First-principles data

Crystal, Symmetry, System, Method, Remark, Result, observed
ordered Mg₀.₂Cd₀.₄Hg₀.₄Te, Imm2, -, HSE06, -, calculated lowest direct band-gap energy E_dir 1.077 eV, -
GaNOZn, Pca2₁, "under uniaxial strain of +3% in the [100] direction, other dimensions fixed", PBEsol, -, calculated lowest direct band-gap energy E_dir 1.122 eV, -
ordered Rb₂Na₀.₅Li₀.₅BP₂, Cm, -, GW (G0W0@HSE06), -, calculated lowest direct band-gap energy E_dir 3.267 eV; median energy of optical transitions 5.909 eV, -
N₂SrZr, R3̄m, -, PBEsol, -, calculated lowest direct band-gap energy E_dir 0.645 eV, -
Mg₅Se₄Te₂Zn, P3m1, -, HSE06, -, calculated lowest direct band-gap energy E_dir 1.777 eV, -
HfZrO6, Pm, -, r2SCAN+D3(BJ), -, calculated lowest direct band-gap energy E_dir 4.081 eV, -
C₅FeO₅, C2/c, under an applied pressure of 6 GPa, DD-r2SCANH, -, calculated lowest direct band-gap energy E_dir 6.114 eV, -
F₆Li₂Ti, P4₂/mnm, under an applied pressure of 3 GPa, M08-HX, -, calculated lowest direct band-gap energy E_dir 10.82 eV, -
BeCd₂S₂Se, Imm2, -, r2SCAN, -, calculated lowest direct band-gap energy E_dir 2.063 eV, -
C3H3N7S3, P-1, at 3 GPa, HSE06+D3, -, calculated lowest direct band-gap energy E_dir 1.474 eV, -
AgGaSe2, P42/m, -, OFR2, -, calculated lowest direct band-gap energy E_dir 2.507 eV, "AgGaSe2 (I-42d): band gap 1.83 eV (polycrystal, 10 K, photoluminescence)"
AlCd₂NaTe₄, I4̄2m, -, AM05, -, calculated lowest direct band-gap energy E_dir 1.273 eV, -
Ga4TiO8, C2/m, at 6 GPa, r2SCAN, -, calculated lowest direct band-gap energy E_dir 3.158 eV, -
Ca₃Fe₂MgO₉, P3̄m1, -, TASK, -, calculated lowest direct band-gap energy E_dir 1.120 eV, -
HfO₄Sn, Cc, -, PBE0@PBE, -, calculated lowest direct band-gap energy E_dir 6.355 eV, -
BrFeN₃O₃, P6₃mc, under an applied pressure of 2 GPa, MGGAC, -, calculated lowest direct band-gap energy E_dir 1.707 eV, -
C6H4F8N2O6, P-1, -, HSE06+D3, -, calculated lowest direct band-gap energy E_dir 6.430 eV, -
ordered LaIn₀.₂₅Ga₀.₇₅O₃, P1̄, -, B1WC, -, calculated lowest direct band-gap energy E_dir 4.931 eV, -
CsLaSeTe, R3m, -, WC, -, calculated lowest direct band-gap energy E_dir 2.094 eV, -
C₆H₁₄N₂Te₁₀, P1̄, -, vdW-DF3-opt2, -, calculated lowest direct band-gap energy E_dir 1.110 eV, -
Au₂BaO₃SeSn, P1, -, HSE06, -, calculated lowest direct band-gap energy E_dir 1.895 eV, -
ordered CsMg₀.₅Cd₀.₅Sb₀.₇₅As₀.₂₅, Fmm2, under an applied pressure of 1.5 GPa, HSE06, -, calculated lowest direct band-gap energy E_dir 0.976 eV, -
C₁₀H₁₀Cl₄N₂Pt, C2/m, -, HSE06+D3(BJ), -, calculated lowest direct band-gap energy E_dir 2.001 eV, -
C₄H₉PO₄Se, Pc, under an applied pressure of 4 GPa, r2SCAN+D3(BJ), -, calculated lowest direct band-gap energy E_dir 4.130 eV, -
AgAlS2, P3m1, -, GLLB-SC, -, calculated lowest direct band-gap energy E_dir 3.208 eV, "AgAlS2 (chalcopyrite, I-42d): band gap 3.13 eV"
Ba₂CaO₇Sn₂, I4/mmm, under an applied pressure of 10 GPa, GAM, -, calculated lowest direct band-gap energy E_dir 3.231 eV, -
ordered In₀.₁₂₅Ga₀.₈₇₅Te₀.₃₇₅Se₀.₆₂₅, P3m1, -, r2SCAN50, -, calculated lowest direct band-gap energy E_dir 3.300 eV, -
C₁₇H₁₃F₃O₅S, P1̄, under an applied pressure of 0.5 GPa, HSE06+D3(BJ), doubtful: the cell isn't fully relaxed, calculated lowest direct band-gap energy E_dir 2.589 eV, -
S₄Sc₄Te₃, C2/m, cell parameters taken from Y₄Te₃S₄, PBEsol, -, calculated lowest direct band-gap energy E_dir 1.021 eV, -
BaMgTe2, P4/mmm, -, HSE06, -, calculated lowest direct band-gap energy E_dir 0.664 eV; orientationally averaged effective hole mass (harmonic average) 0.248 m0, -
Al₃As₆Ga₄N, R3m, -, HSE06, -, calculated lowest direct band-gap energy E_dir 0.502 eV, -
CGe, R3m, cell parameters taken from SiC, PBEsol, -, calculated lowest direct band-gap energy E_dir 3.712 eV, -